MgZnIn4O8 [F-43m] | MACE-MPA-0+D3(BJ) (machine-learned potential) | lowest optical phonon at the zone centre (negative if imaginary): 71.89 cm⁻¹
La2Au4AgAl [R-3m] | DFT (PBE) | energy of formation: -0.6 eV/atom
ordered Mg0.5Zn0.5O [P3m1], +1.6% biaxial strain in the (0001) plane | DFT (PBE) | lattice constant a: 3.348 Å | lattice constant c: 15.38 Å | density: 4.061 g/cm³ | mean distance to the nearest neighbour: 2.008 Å | shortest distance from Zn to its first shell of neighbours: 2.012 Å | longest distance from Zn to its first shell of neighbours: 2.031 Å
HfGeO4 [Cmmm] | DFT (PBEsol) | volume: 11 Å³/atom; vs lab value: HfGeO4 (I41/a): volume = 10.34 Å³/atom (diffraction)
ordered Zr0.5Ti0.5N [P2/m], +2.4% uniaxial strain along [001], other dimensions held | DFT (r2SCAN) | density of states within about 0.4 eV of the Fermi level: 0.391 states/eV per atom | energy relative to the unstrained cell: 8.997 meV/atom | uniaxial stress, positive in tension: 10.91 GPa
Cd2SeTe [P-4m2], +2% biaxial strain in the (001) plane | optB88-vdW | volume: 33 Å³/atom
MgCuO2 [P-6m2] | MACE-MPA-0 (machine-learned potential) | volume: 11 Å³/atom
In3GaN3As [P3m1] | DFT (PBEsol) | energy of formation: 0.1 eV/atom
PtPdAu6 [P4/mmm], +2.4% biaxial strain in the (001) plane | MACE-MPA-0 (machine-learned potential) | volume: 18 Å³/atom
zirconium(IV) oxide (ZrO2) [P4_2/nmc], +3.6% biaxial strain in the (001) plane, other dimensions held | DFT (PBEsol) (remark: without LO-TO splitting) | top optical phonon: 602 cm-1; vs lab value: unstrained ZrO2 (tetragonal, P42/nmc): highest zone-centre phonon = 648 cm⁻¹ (powder, Raman spectroscopy)
WMo3S7Te [P3m1], +2% biaxial strain in the (0001) plane | GFN1-xTB (tight binding) | volume: 18 Å³/atom
HfTiMo2Si4 [Pmm2] | DFT (r2SCAN) | volume: 16 Å³/atom
ordered PbS0.8Se0.2 [C2/m], +3% biaxial strain in the (001) plane | DFT (r2SCAN) | energy relative to the unstrained cell: 15.28 meV/atom | mean in-plane stress, positive in tension: 2.928 GPa
ordered Zn0.5Cd0.5Se [P3m1], +2.4% biaxial strain in the (0001) plane | MACE-MPA-0 (machine-learned potential) | volume: 28 Å³/atom
tetragonal dimolybdenum boride, -2% biaxial strain in the (001) plane | DFT (r2SCAN) | strain normal to the (001) plane: 1.896 %
PbSi3C2Ge2 [Cmm2], -3% uniaxial strain along [001], other dimensions held | GFN1-xTB (tight binding) | density of states within about 0.2 eV of the Fermi level: 0.262 states/eV per atom | energy relative to the unstrained cell: 8.132 meV/atom | uniaxial stress, positive in tension: -5.040 GPa